DFT results

EuIn2As2 (P6_3/mmc)
functional: r²SCAN0
theoretical least direct gap: 0.94 eV
expt.: EuIn2As2 (P63/mmc): band gap = 0.1 eV (doped, infrared interband onset)

Ag2GeS3 (Cmc2_1), structure relaxed at the r²SCAN level
functional: mTASK
theoretical least direct gap: 1.80 eV
expt.: smallest direct gap = 2.13 eV (powder, UV-vis diffuse reflectance)

NaCaB5O6(OH)6·5H2O (P-1)
functional: BLYP
elastic constant C33: 53.9 GPa
elastic constant C44: 14.1 GPa
elastic constant C66: 11.2 GPa

La3LuSe6 (Pnnm)
functional: PBE+D3
volume: 26.5 Å³/atom
expt.: volume = 26.68 Å³/atom (193 K, diffraction)

CrSb2 (Pnnm)
functional: BEEF-vdW
energy of formation: 0.05 eV/atom

spinel tritin tetranitride
functional: HSE06+D3
theoretical least direct gap: 2.02 eV
expt.: band gap = 1.6 eV (powder, soft X-ray absorption and emission spectroscopy)

Ta4AlC3 MAX phase
functional: DFT-PBE
bulk modulus: 238 GPa
expt.: bulk modulus = 260 GPa

2H-molybdenum(IV) selenide, cell and ions relaxed in r2SCAN+rVV10
functional: GLLB-SC
theoretical band gap: 1.40 eV
expt.: band gap = 1.06 eV (single crystal, indirect, photocurrent spectroscopy)